1. rhombohedral RaNiCl₆ (R3̄m, rhombohedral), in the unit cell of RaPdCl₆: r2SCAN+rVV10 computed bandgap 0.2 eV
2. cubic MgBe₃Se₄ (P4̄3m, cubic): evGW0@r2SCAN computed bandgap 4.2 eV
3. orthorhombic SrLi₂Pt (Cmcm, orthorhombic): v2-sregTM computed bandgap 0.0 eV
4. SrTa2O6 (C2/m), +1% biaxial strain in the (100) plane: PBE0 computed bandgap 6.5 eV; vs measured: unstrained SrTa2O6 (phase not stated): band gap = 4.4 eV (powder)
5. AgAuGa2Se4 (I-4): rSCAN computed bandgap 0.2 eV
6. tetragonal LaZr₂Pd₂ (I4/mmm, tetragonal): r²SCAN computed bandgap 0.0 eV
7. In3Ga4AlSb8 (Pm): HSE computed bandgap 0.2 eV
8. tetragonal MgTaAg₆ (P4/mmm, tetragonal), in the unit cell of MgTaPd₆: r²SCAN computed bandgap 0.0 eV
9. monoclinic Sn₃O₄ (P2₁/c, monoclinic), +1.5% uniaxial deformation along [001]: r2SCAN+rVV10 computed bandgap 2.0 eV; vs measured: Sn3O4 (P21/c): band gap = 2.46 eV (powder, nanostructure, UV-vis diffuse reflectance)
10. FeCo2Pd (P3m1): HSEsol computed bandgap 0.0 eV
11. rhombohedral Ag₃AuSe₂ (R32, rhombohedral): HSE computed bandgap 0.7 eV; vs measured: Ag3AuSe2 (I4132): band gap = 0.9 eV (powder, diffuse reflectance)
12. tetragonal Sn₂Si₅C (I4̄, tetragonal): PBE0 computed bandgap 1.5 eV